Computed values

When the neutral sulfur vacancy (VS) in LiSbS₃ (space group R3c) (pure-element reservoirs, 30-atom supercell) is calculated with DFT-PBEsol, the E_f is 0.0 eV.
When the neutral oxygen vacancy (VO) (site 1 of 3) in BaLaAlO₄ (space group I4mm) (calculated in a cell of 35 atoms) is calculated with DFT-PBEsol, the computed widest DOS gap near the Fermi level EF is 2.662 eV and the computed E_gap (HOMO-LUMO) is 0.000 eV.
When phosphorus at the sulfur position (PS) (site 1 of 4) in ordered W₀.₇₅Mo₀.₂₅S₂ (space group Pmm2) (1 of 16 replaced) is calculated with PBE+D3(BJ), the substitutional energy is 1.8 eV.
When EuSrAsI (space group R3m) is calculated with DFT-r2SCAN, the magnetic moment per atom is 1.8 Bohr magnetons per atom.
When the (001) surface of α-molybdenum disilicide (film 11.7 angstroms in thickness) is calculated with DFT-PBEsol, the nearest-neighbor distance averaged over all atoms is 2.542 Å, the slab thickness between the outermost nuclei is 10.20 Å and the shortest interatomic distance d_min is 2.495 Å.
We ran DFT-PBE on monoclinic ZrO2 (space group P21/c) and found that its volume is 12 A^3/atom. As measured, it has a volume of 11.73 Å³/atom (298 K, diffraction).
When Ga substituting for Pb in alpha-PbF2 (space group Pnma) (1 in 8) is calculated with DFT-PBEsol, the net magnetic moment of the simulation cell (spin only) is 1 μB and the largest single-site spin moment (m_max) is 0.399 μB.
We ran DFT-PBEsol on NbWS₄ (space group Cm) and found that its near-Fermi-level density of states (DOS, window half-width ≈ 0.2 eV) is 0.451 states/eV per atom.
We ran rev-vdW-DF2 on a neutral Te vacancy (next to 6 Ge) in YGe2SbTe5 (space group P3m1) (36-atom cell, from the pure elements) and found that its E_f is 2.5 eV.
We ran DFT-PBE on the (001) surface of cubic palladium diselenide (film 12.5 angstroms in thickness) and found that its surface formation energy is 0.2 J m⁻².
When the (101) surface of ThCr2Si2-type BaRu₂As₂ (space group I4/mmm) (film 11.9 angstroms in thickness) is calculated with DFT-r2SCAN, the near-Fermi-level density of states (DOS, window half-width ≈ 0.2 eV) is 0.592 states/eV per atom.
We ran DFT-PBE on the (101̄0) surface of HfTa₂C₃ (space group P3̄m1) (film 11.1 angstroms in thickness) and found that its near-Fermi-level density of states (DOS, window half-width ≈ 0.2 eV) is 0.294 states/eV per atom.
When PdNi₇Ge₄Si₄ (space group Pm) is calculated with DFT-PBEsol, the near-Fermi-level density of states (DOS, window half-width ≈ 0.4 eV) is 0.299 states/eV per atom.
When C substituting for N (next to 3 Sc and 3 Y) in YScN2 (space group C2/m) (8.33% C) is calculated with DFT-r2SCAN (remark: doubtful: the moment doesn't fit the electron count, so bands are partly filled on this k-mesh), the computed E_gap (HOMO-LUMO) is 0.000 eV.
When Mo4S5Te2Se (space group Pm) is calculated with PBE+D3(BJ), the CBM effective mass is 0.62 m₀.
We ran MACE-MPA-0+D3(BJ) (machine-learned potential) on ordered W₀.₅Mo₀.₅Te₂ (space group Cm) and found that its modulus of rigidity (Hill average) is 21.45 GPa, its aggregate Young's modulus Y (VRH) is 54.36 GPa and its Voigt-Reuss-Hill Poisson ratio ν_VRH is 0.267.
We ran DFT-PBEsol on Zn substituting for Al (site 3 of 5) in WMoAl10 (space group P312) (1 in 30) and found that its near-Fermi-level density of states (DOS, window half-width ≈ 0.4 eV) is 0.204 states/eV per atom.
We ran DFT (LDA) on PbSnSSe (space group P3m1) (remark: doubtful: the average over energy may be far from the value at the Fermi level itself, and can even change the other way) and found that its near-Fermi-level density of states (DOS, window half-width ≈ 0.4 eV) is 0.071 states/eV per atom.
When CaNi₂As₂ (space group I4/mmm) is calculated with PW91 (remark: doubtful: it includes the strain energy of another functional's geometry), the heat of formation is -0.7 eV/atom.
When ZnCd3Cl6Br2 (space group P3m1) is calculated with PET-MAD-S 1.6+D3(BJ) (machine-learned potential), the C44 is 6.59 GPa and the maximum zone-centre phonon frequency ω_max of the modelled cell is 246.2 cm⁻¹.
We ran r2SCAN+D3(BJ) on NbMo₃S₈ (space group Pmm2) (remark: doubtful) and found that its near-Fermi-level density of states (DOS, window half-width ≈ 0.4 eV) is 0.224 states/eV per atom.
When the (001) surface of alpha-cristobalite germanium dioxide (space group P4₁2₁2) (film 7.2 angstroms in thickness) is calculated with DFT-r2SCAN, the surface formation energy is 1.7 J m⁻².
We ran DFT-r2SCAN on the neutral platinum vacancy (VPt) (5-fold site) in YPt₂Si₂ (space group P4/nmm) (pure-element reservoirs, 30-atom supercell) and found that its E_f is 3.4 eV.
When the (112̄0) surface of Cd₃S₂Se (space group P3m1) (film 6.4 angstroms in thickness) is calculated with rev-vdW-DF2, the electron affinity χ is 4.5 eV.
When an ultrathin sheet of MnPSeS₂ is calculated with DFT-PBE (remark: not the ground state; doubtful: it includes the strain energy of another functional's geometry), the mixing energy relative to isostructural MnPSe₃ and MnPS₃ sheets is 7.998 meV per atom.
We ran DFT-PBE on Cu substituting for Co in D019 MoCo3 (space group P63/mmc) (1 in 18) and found that its substitutional energy is 0.7 eV.
We ran WC on the neutral zinc vacancy (VZn) (site 1 of 6) in ordered ZnS₀.₅Se₀.₅ (space group Cm) (calculated in a cell of 36 atoms) and found that its net magnetic moment of the simulation cell (spin only) is 0.000 μB and its largest single-site spin moment (m_max) is 0.000 μB.
We ran DFT-PBEsol on a (100) film of HfSi (about 10 Å thick, with Ti for the outermost Hf) and found that its work function is 3.2 eV.
We ran r2SCAN+rVV10 on a sheet of ε-InSe (space group P-6m2) (2 layers) (remark: doubtful) and found that its hole effective mass (harmonic mean over directions) is 2.241 m₀.
When titanium monosilicide (space group P6₃/mmc) is calculated with DFT-PBEsol, the volume is 16 A^3/atom.
We ran DFT-PBEsol on Cu substituting for Co in RuCoPtNi (space group P4mm) (25% Cu) (remark: doubtful) and found that its near-Fermi-level density of states (DOS, window half-width ≈ 0.4 eV) is 1.350 states/eV per atom, its net magnetic moment of the simulation cell (spin only) is 2.03 μB and its largest single-site spin moment (m_max) is 0.968 μB.
When WCrB₈ (space group C2/m) is calculated with DFT-PBE, the near-Fermi-level density of states (DOS, window half-width ≈ 0.4 eV) is 0.134 states/eV per atom.